Simulation summary

We ran HSE06 on Ag5Pt4Ni (Pmmm) (on the lattice of Co5Pt4Ni) and found that its calculated E_gap is 0.00 eV.

We ran TASK on KRhSe2 (R-3m) and found that its calculated E_gap is 1.36 eV.

When C12H10I2ZnN2O4 (P-1) is calculated with HSE06+D3, the calculated E_gap is 2.41 eV.

We ran DD-RSH-CAM on Na5NpO6 (C2/m) (+2.25% biaxial strain in the (100) plane, other dimensions held) and found that its calculated E_gap is 5.65 eV.

We ran HSE06 on BaPtCdGa2 (I-4m2) and found that its calculated E_gap is 0.00 eV.

We ran WC on Cd3SeTe2 (P-3m1) and found that its calculated E_gap is 0.00 eV.

When MnZnCr3AlSe8 (R3m) is calculated with r²SCAN, the calculated E_gap is 0.70 eV.

When ordered In0.5Al0.5P (P-4m2) is calculated with r²SCAN, the calculated E_gap is 1.91 eV. When In0.5Al0.5P (alloy, F-43m) is measured, the smallest direct gap is 2.69 eV (film, 5 K).

We ran r²SCAN on AgCd2AlSe4 (Amm2) and found that its calculated E_gap is 0.00 eV.

We ran r²SCAN on Sr3ZrFe2O9 (P4/mmm) and found that its calculated E_gap is 0.00 eV.

When Sn5C4O (Immm) (-1.5% biaxial strain in the (001) plane) is calculated with HSE06, the calculated E_gap is 0.00 eV.

When Cd5OTe4 (I-4m2) (-2.4% uniaxial strain along [001]) is calculated with evGW0@PBEsol, the calculated E_gap is 1.08 eV.

When BaSr3Pt4Te4 (C2/m) (-1% uniaxial strain along [010]) is calculated with HISS, the calculated E_gap is 0.00 eV.

When PbSn2Cd2Te5 (I4mm) is calculated with HSE06, the calculated E_gap is 0.00 eV.

When InGa3PSb3 (P3m1) is calculated with HSE06, the calculated E_gap is 0.00 eV.

We ran LDA on CdPb4S5 (I4/mmm) (-1% uniaxial strain along [100]) and found that its calculated E_gap is 0.43 eV.